{"compound": "Mg2AsBiO6", "space_group": "R3", "method": "DFT (r2SCAN)", "calculated lowest direct band-gap energy E_dir [eV]": 3.180}
{"compound": "TlCu3Se2", "space_group": "C2/m", "system": "+1.5% biaxial strain in the (001) plane", "method": "DFT (PBEsol)", "remark": "doubtful: the gap is so narrow that the bands may be crossed or inverted", "calculated lowest direct band-gap energy E_dir [eV]": 0.265}
{"compound": "RbKOsO2F4", "space_group": "Cm", "system": "at 8 GPa", "method": "HSEsol", "calculated lowest direct band-gap energy E_dir [eV]": 3.109}
{"compound": "ZnTiF6", "space_group": "Fm-3m", "system": "at 16 GPa", "method": "hybrid DFT (HSE06)", "calculated lowest direct band-gap energy E_dir [eV]": 6.487}
{"compound": "Ag2InF5", "space_group": "Cmcm", "method": "M06", "calculated lowest direct band-gap energy E_dir [eV]": 3.578}
{"compound": "Ga5Al3Te3Se5", "space_group": "P3m1", "system": "at 1 GPa", "method": "DFT (LDA)", "calculated lowest direct band-gap energy E_dir [eV]": 0.586}
{"compound": "3R-CuInO2", "system": "+1.5% shear strain between [1-100] and [11-20]", "method": "hybrid DFT (HSE06)", "calculated lowest direct band-gap energy E_dir [eV]": 2.639, "strain energy Es [meV atom⁻¹]": 0.547, "stress in shear [GPa]": 0.852}
{"compound": "Ag2ZnGeSe3Te", "space_group": "Cm", "method": "HSEsol", "calculated lowest direct band-gap energy E_dir [eV]": 0.436}
{"compound": "WMoAs2Br2", "space_group": "P3m1", "system": "-2% biaxial strain in the (0001) plane", "method": "rev-vdW-DF2", "calculated lowest direct band-gap energy E_dir [eV]": 0.889}
{"compound": "C4H12CdI2N4S4", "space_group": "Fdd2", "method": "HSE06+D3(BJ)", "calculated lowest direct band-gap energy E_dir [eV]": 3.464}
{"compound": "CTe2", "space_group": "P4_2/mnm", "method": "rVV10", "calculated lowest direct band-gap energy E_dir [eV]": 1.308}
{"compound": "C12H6Se6", "space_group": "C2/c", "system": "at 4 GPa", "method": "r²SCAN+D3(BJ)", "calculated lowest direct band-gap energy E_dir [eV]": 0.852}
{"compound": "Sn2SeO5", "space_group": "P-421c", "system": "on the lattice of Sn2SO5", "method": "hybrid DFT (HSE06)", "calculated lowest direct band-gap energy E_dir [eV]": 3.947}
{"compound": "Sr4Sn3O10", "space_group": "I4/mmm", "method": "hybrid DFT (HSE06)", "calculated lowest direct band-gap energy E_dir [eV]": 4.130}
{"compound": "Na2SrSe2", "space_group": "P-3m1", "system": "+2% biaxial strain in the (11-20) plane", "method": "r²SCAN0", "calculated lowest direct band-gap energy E_dir [eV]": 4.204}
{"compound": "Na2ZnSnSe4", "space_group": "I-42m", "system": "at 2 GPa", "method": "hybrid DFT (HSE06)", "calculated lowest direct band-gap energy E_dir [eV]": 2.783, "hole effective mass mh* harmonically averaged over directions [mₑ]": 0.581}
{"compound": "Pb5S2SeTe2", "space_group": "I4mm", "system": "at 4 GPa", "method": "HSEsol", "calculated lowest direct band-gap energy E_dir [eV]": 0.350}
{"compound": "WMoS3Te", "system": "2D sheet, +1.6% biaxial strain in its plane", "method": "GLLB-SC", "calculated lowest direct band-gap energy E_dir [eV]": 1.707}
{"compound": "NaBiS2", "space_group": "R3m", "method": "DD-RSH-CAM", "calculated lowest direct band-gap energy E_dir [eV]": 2.361, "experiment": "NaBiS2 (alloy, Fm-3m): band gap 1.4 eV (nanostructure, optical absorption)"}
{"compound": "Ba4Si2N4Br2ICl", "space_group": "P1", "system": "on the lattice of Ba4C2N4Br2ICl", "method": "DFT (PBEsol)", "calculated lowest direct band-gap energy E_dir [eV]": 2.482}
{"compound": "CO2", "space_group": "Cmce", "system": "at 0.5 GPa", "method": "hybrid DFT (HSE06)", "calculated lowest direct band-gap energy E_dir [eV]": 9.153, "hole effective mass mh* harmonically averaged over directions [mₑ]": 2.435}
{"compound": "In2CS", "space_group": "I-42d", "system": "+3% uniaxial strain along [110]", "method": "DFT (PBEsol)", "calculated lowest direct band-gap energy E_dir [eV]": 0.525}
{"compound": "Cs3K2AgSb2", "space_group": "R-3m", "method": "hybrid DFT (HSE06)", "calculated lowest direct band-gap energy E_dir [eV]": 1.855, "hole effective mass mh* harmonically averaged over directions [mₑ]": 1.171}
{"compound": "In5Ga3Se8", "space_group": "P3m1", "method": "r²SCAN+D3(BJ)", "calculated lowest direct band-gap energy E_dir [eV]": 0.885}
{"compound": "Rb2Cu2STe", "space_group": "Amm2", "system": "-1.5% uniaxial strain along [010]", "method": "DFT (r2SCAN)", "calculated lowest direct band-gap energy E_dir [eV]": 1.718}
{"compound": "AlGaNb2O8", "space_group": "Cm", "system": "-0.5% uniaxial strain along [001]", "method": "GW (G0W0 from r²SCAN)", "calculated lowest direct band-gap energy E_dir [eV]": 5.819}
{"compound": "Zn8SSe2Te5", "space_group": "Pmm2", "method": "LC-ωPBE", "remark": "doubtful: differences from other cells or methods may come from unequal k-meshes, smearings or other settings", "calculated lowest direct band-gap energy E_dir [eV]": 6.146}
{"compound": "TiSn3S7Se", "space_group": "R3m", "system": "-2% uniaxial strain along [0001]", "method": "MVS", "calculated lowest direct band-gap energy E_dir [eV]": 1.029}
{"compound": "AgYS2O8", "space_group": "C2/m", "method": "mTASK", "calculated lowest direct band-gap energy E_dir [eV]": 5.816}
{"compound": "C5FeO5", "space_group": "C2/c", "system": "+2.4% biaxial strain in the (100) plane", "method": "rVV10", "calculated lowest direct band-gap energy E_dir [eV]": 3.430}
{"compound": "InAlSe2", "space_group": "I-42d", "method": "DSH", "calculated lowest direct band-gap energy E_dir [eV]": 2.460}
{"compound": "PbSiN2", "space_group": "I-42d", "method": "HSE12", "calculated lowest direct band-gap energy E_dir [eV]": 1.795}